{"compound": "VPt3", "space_group": "Pm-3m", "experimental value": "saturation moment per atom = 0.025 μB (4.2 K, high-field magnetization to 150 kOe)", "method": "WC", "magnetic moment per atom [μ_B/atom]": 0.31}
{"compound": "tetragonal CrO", "space_group": "No. 131", "system": "-2.4% biaxial strain parallel to (001), zero out-of-plane strain", "method": "TASK", "magnetic moment per atom [μ_B/atom]": 0.00}
{"compound": "FeB", "space_group": "Pnma", "system": "spins up-down-up-down", "experimental value": "FeB (FeB type, Pnma): saturation moment per atom = 0.56 μB (bulk magnetic measurements)", "method": "PBEsol", "magnetic moment per atom [μ_B/atom]": 0.00}
{"compound": "tetragonal Al2CrFe5", "space_group": "No. 139", "system": "ε = +2.4% along [001], all other strain components zero", "method": "LDA", "magnetic moment per atom [μ_B/atom]": 0.45}
{"compound": "Heusler AlCo2Nb", "space_group": "No. 225", "system": "uniaxial strain ε = -1% along [001]", "experimental value": "unstrained AlCo2Nb (Fm-3m): saturation moment per atom = 0.338 μB (at 4.2 or 5 K)", "method": "r²SCAN", "magnetic moment per atom [μ_B/atom]": 0.50}
{"compound": "monoclinic Hf2SSe5V", "space_group": "No. 8", "method": "rev-vdW-DF2", "magnetic moment per atom [μ_B/atom]": 0.12}
{"compound": "FeIrPdGa", "space_group": "F-43m", "method": "optB88-vdW", "remark": "doubtful", "magnetic moment per atom [μ_B/atom]": 0.84}
{"compound": "tetragonal BiDy2O2", "space_group": "No. 139", "system": "at 5 GPa", "method": "EV93", "magnetic moment per atom [μ_B/atom]": 1.97}